Q: What does DFT-PBEsol give for the (010) surface plane of Sc₃AlN₄ (scandium aluminum nitride) [C2/m] (7.7 Å film)?
A: The E_surf is 2.86 J/m^2.

Q: What does DFT-r2SCAN give for the neutral Zn vacancy (site 3 of 3) in MgZn₃O₄ (magnesium zinc oxide) [Cm] (under -2.4% of biaxial strain in the (11-20) plane, 32-atom cell) (remark: doubtful: the moment doesn't fit the electron count, so bands are partly filled on this k-mesh)?
A: The total spin magnetic moment of the cell is 1.835 μ_B and the maximum local spin moment is 0.379 μ_B.

Q: What does PBE+D3(BJ) give for a sheet of VSe2 [P-3m1] (2 layers) (remark: not the ground state)?
A: The work function Φ is 4.99 eV.
Experiment gives VSe2 (P-3m1) a work function of 5 eV (film, 1 layer, 300 K, synchrotron photoemission).

Task: estimate the HSE06@PBE result for Mo₂Se₃Te [P3m1].
Answer: calculated width of the largest electronic gap close to EF 1.042 eV and calculated HOMO-LUMO energy gap ΔEHL 1.042 eV
In the lab, Mo2Se3Te (alloy, P63/mmc) shows an optical gap of 1.42 eV (1 layer, photoluminescence peak).

Task: estimate the DFT-PBE result for LiAg intermetallic [R3̄m].
Answer: lattice constant a 2.925 Å and c-axis length 13.50 Å

Task: estimate the DFT-PBEsol result for K₂RhF₆ (potassium rhodium fluoride) [P3̄m1].
Answer: density of states N(E) averaged over approximately EF ± 0.2 eV 0.786 states/eV per atom, spin polarization ratio near the Fermi energy -97.68 % and maximum local spin moment 0.527 μ_B

Q: What does HSE06@PBE give for a two-dimensional (2D) nanosheet of Pb₄SSe₂Te [Cm] (2 layers)?
A: The calculated energy gap is 1.27 eV.

Task: estimate the DFT-PBE result for a sheet of Ge4Se3S.
Answer: valence band maximum below the vacuum level 4.58 eV

Task: estimate the RPBE result for Co₂NiSi₆ (cobalt nickel silicide) [P3̄m1].
Answer: density of states N(E) averaged over approximately EF ± 0.4 eV 0.241 states/eV per atom

Q: What does WC give for a slab cut parallel to the (0001) plane of Ag (about 14 Å thick, with Ti for the outermost Ag)?
A: The density of states N(E) averaged over approximately EF ± 0.2 eV is 0.886 states/eV per atom, the spin polarization ratio near the Fermi energy is 12.12 % and the maximum local spin moment is 0.611 μ_B.

Q: What does rigid-ion Morse (force field) give for a wurtzite ZnO(101̄0) slab [P6₃mc] (8.5 Å film)?
A: The E_surf is 1.22 J/m^2.

Q: What does DFT-PBEsol give for the (010) surface plane of Pb₅SnSe₆ (lead tin selenide) [C2/m] (12.9 Å film)?
A: The average nearest-neighbor distance ⟨dNN⟩ is 2.851 Å, the film thickness measured between the outermost atomic centers is 10.65 Å and the shortest interatomic contact is 2.775 Å.